DFT results

compound; space group; system; experiment; theory; remark; result
Gd3Se2F4; I4/mmm; -; -; SevenNet-0 (machine-learned potential); -; "shear modulus (Hill average) 33.51 GPa; Young's modulus (Hill average) 84.78 GPa; elastic constant C11 114.5 GPa; elastic constant C12 46.62 GPa; elastic constant C13 34.74 GPa; elastic constant C33 87.40 GPa"
Li2SnS2Se; No. 36; -; -; PBEsol; -; bulk modulus 31 GPa
Y3La3Ta2O14; No. 5; -; -; r2SCAN; -; hole mass (harmonic mean over directions) 2.103 m_e
La6BiSbSe6; No. 8; -; -; PBEsol; -; theoretical band gap 0.76 eV
CaNiO3; No. 186; -; -; r2SCAN+rVV10; doubtful; hole mass (harmonic mean over directions) 1.551 m_e
rhombohedral elemental selenium; No. 148; at p = 4.5 GPa; Se (trigonal, P3121) at ambient pressure: hole mass = 1.4 m_e (density-of-states); rev-vdW-DF2; -; hole mass (harmonic mean over directions) 0.190 m_e
HfMo2C2; No. 166; -; -; r2SCAN; -; volume 12.4 Å³ per atom
zirconium(IV) molybdate; No. 12; under uniaxial strain of +1.6% in the [001] direction; unstrained ZrMo2O8 (C2/c): volume = 13.00 Å³/atom (diffraction); PET-MAD-S 1.6+D3(BJ) (machine-learned potential); -; volume 14.8 Å³ per atom
C6H21AlN3P; Cc; -; -; PET-OMAD-S+D3(BJ) (machine-learned potential); -; energy of formation -0.14 eV per atom
Mg2SnS4; No. 121; ε_biax = +3.6% in the (100) plane, all other strains zero; -; SevenNet-0 (machine-learned potential); -; "energy relative to the unstrained cell 13.21 meV/atom; mean in-plane stress, positive in tension 2.053 GPa"
Rb2PuCl6; No. 164; -; -; PBEsol; -; bulk modulus 14 GPa
Ni5Pd2Zn; I4/mmm; -; -; optPBE-vdW; -; net moment 0.33 μB per atom
LaAlWO6; P312; -; -; DD-RSH-CAM; -; theoretical smallest direct gap 5.738 eV
Ti2Rh2ZnGa; No. 12; -; -; PBEsol; -; volume 14.8 Å³ per atom
KNiSbBr2Cl4; No. 5; -; -; PBEsol+SOC; -; "largest spin moment on one atom 1.431 μB; largest orbital moment on one atom, in size 0.133 μB"
C3H3N7O3; P-1; +1.6% biaxial strain in the (100) plane, other dimensions held; -; CAM-B3LYP; -; theoretical smallest direct gap 7.541 eV